BiFeO3 in R3c
functional: RPBE
remark: not the ground state
density of states within about 0.2 eV of the Fermi level: 0.554 states/eV per atom
spin polarisation near the Fermi level: -55.31 %
largest spin moment on one atom: 3.299 μB
measured: ordered moment 4.11 μB (rhombohedrally distorted perovskite, single crystal, for Fe)

BiSbSe2Te in #160
functional: PBE+D3
hole mass (harmonic mean over directions): 0.124 m_e

ordered Na0.5Li0.5NbO3 in #146
functional: DFT-LDA
calculated band gap: 3.92 eV

lanarkite-type MoPb2O5, +2% uniaxial strain along [100]
functional: DFT (PBEsol)
volume: 17.3 Å³/atom
measured: unstrained MoPb2O5 (C2/m): volume 16.98 Å³/atom (diffraction)

SnSi2CGe2 in #156, at 5 GPa
functional: rSCAN
density of states within about 0.4 eV of the Fermi level: 0.104 states/eV per atom

Ta3Nb3Ru2C4 in P-3m1, -1% uniaxial strain along [1-100]
functional: DFT (PBE)
volume: 13.1 Å³/atom

NbSF2 in #123
functional: DFT (PBEsol)
density of states within about 0.2 eV of the Fermi level: 0.458 states/eV per atom
mean Fermi velocity: 5.036 10⁵ m/s
shear modulus (Hill average): 46.02 GPa
Young's modulus (Hill average): 121.2 GPa
elastic constant C11: 260.3 GPa
elastic constant C12: 18.08 GPa

ordered Ge0.75Si0.25O2 in #5
functional: PET-MAD-S 1.6+D3(BJ) (machine-learned potential)
volume: 14.0 Å³/atom

hcp Al in P63/mmc
functional: DFT (PBEsol)
volume: 16.3 Å³/atom
measured: Al (Fm-3m): volume 16.41 Å³/atom (diffraction)

HfSiC2 in #8
functional: SevenNet-0 (machine-learned potential)
bulk modulus: 182 GPa

OsPAs in #31
functional: DFT (PBEsol)
volume: 15.7 Å³/atom

orthorhombic InLaO3, +1% biaxial strain in the (001) plane
functional: PBEsol+D3
calculated band gap: 2.54 eV

PtRuO4 in #65, +1.5% uniaxial strain along [010]
functional: DFT (PBEsol)
density of states within about 0.2 eV of the Fermi level: 0.614 states/eV per atom
energy relative to the unstrained cell: 2.619 meV/atom
uniaxial stress, positive in tension: 5.625 GPa

Al4VNbSc2Sb4 in #21, -1.6% biaxial strain in the (010) plane
functional: MACE-MPA-0 (machine-learned potential)
volume: 19.3 Å³/atom

thortveitite-type Mg2As2O7 in #12, +2% uniaxial strain along [100], other dimensions held
functional: HSE06@PBE
calculated band gap: 4.84 eV

Ge2MnSe4, 2D sheet
functional: rev-vdW-DF2
net magnetic moment: 0.40 μB/atom